* Ni2Fe3Mn3Zr4 (P-6m2): DFT (r2SCAN) net spin moment 1.13 Bohr magnetons per atom
* BaHo2Te4 (Pnma): r2SCAN+rVV10 incompressibility 45 GPa
* Pt5Co4 (I4/mmm): DFT (r2SCAN) volume per atom 13.6 Å^3/atom
* Re3RuNi2O12 (Cmmm): DFT (r2SCAN) theoretical density 8.40 g/cm^3, energy relative to competing phases 39 meV atom⁻¹, E_coh per atom 5.52 eV/atom, N(EF) 0.12 per eV per atom
* alpha-moly disilicide, (110) slab, slab: large: DFT (r2SCAN) ΔE_H2O* (r2SCAN) -0.66 eV, ΔE_NH3* (r2SCAN) -1.06 eV, adsorption energy of H2O relative to that of NH3 at the r²SCAN level 0.40 eV
* ScLiTe2 (R-3m), (0001) slab: DFT (r2SCAN) E_surf 0.27 J m-2
* MgWN2 (P31): DFT (r2SCAN) net spin moment 0.00 Bohr magnetons per atom
* double perovskite strontium yttrium tantalate, (110) slab: DFT (r2SCAN) E_surf 1.21 J m-2
* Re3ON (P-3m1), (0001) slab: DFT (r2SCAN) work function Φ 6.46 eV
* GdCsI4 (Pbcm): an estimate of Ce³⁺'s light (PBEsol ΔSCF and a learned potential's force constants, scaled to measurement) est. Ce(III) 5d-to-4f transition energy in emission 3.08 eV
* AlV2O2(BO3) (Pbam): r2SCAN+U largest atom-resolved magnetic moment 2.15 Bohr magnetons, μ_0M_s 0.00 T, energy of the lowest non-ferromagnetic order relative to the ferromagnetic state -228 meV per magnetic atom
* SnSr3O (P63/mmc): an optimally tuned hybrid with spin-orbit coupling computed bandgap 1.15 eV